{"formula": "rock-salt GaN", "sg": "Fm-3m", "xc": "DFT-PBEsol", "average volume per atom [A^3/atom]": 10, "experiment": "GaN (P63mc): volume = 11.52 Å³/atom (diffraction)"}
{"formula": "cubic MgZnIn4O8", "sg": "F-43m", "xc": "DFT-PBEsol", "CBM effective mass [m₀]": 0.19}
{"formula": "tetragonal iron monosulfide", "sg": "P4/nmm", "xc": "r2SCAN+rVV10", "remark": "doubtful: it includes the strain energy of another functional's geometry", "ΔHf [eV atom⁻¹]": -0.4, "experiment": "FeS (phase not stated): formation enthalpy = -102 kJ/mol (298 K)"}
{"formula": "tetragonal CuInSn", "sg": "I4mm", "xc": "DFT-r2SCAN", "unit-cell parameter a [Å]": 3.152, "c-axis lattice parameter [Å]": 12.54, "theoretical density [g cm⁻³]": 7.922, "mean NN distance [Å]": 2.837, "shortest bond length from Cu to its first coordination sphere [Å]": 2.832, "longest center-to-vertex distance in the Cu coordination polyhedron [Å]": 3.152}
{"formula": "trigonal GeSi4C", "sg": "P3m1", "case": "+2% biaxial strain in the (0001) plane, other dimensions held", "xc": "DFT-PBEsol", "DOS near EF (about ±0.2 eV) [states/eV per atom]": 0.120, "avg. in-plane stress (+ = tension) [GPa]": 3.975}
{"formula": "tetragonal cadmium difluoride", "sg": "P42/mnm", "case": "-1.2% biaxial strain in the (001) plane", "xc": "PBE0@PBE", "theoretical minimum direct band gap [eV]": 5.655, "experiment": "unstrained CdF2 (Fm-3m): smallest direct gap = 8.4 eV"}
{"formula": "hexagonal silicon(IV) oxide", "sg": "P6522", "xc": "HSE06@PBE", "theoretical electronic band gap [eV]": 7.4, "experiment": "SiO2 (amorphous): band gap = 9.3 eV (photoconductivity)"}
{"formula": "tetragonal chromium disulfide", "sg": "I-42d", "xc": "DFT (LDA)", "DOS near EF (about ±0.2 eV) [states/eV per atom]": 0.550, "spin polarisation near the Fermi level [%]": 54.00, "maximum site-projected spin moment [μB]": 1.723}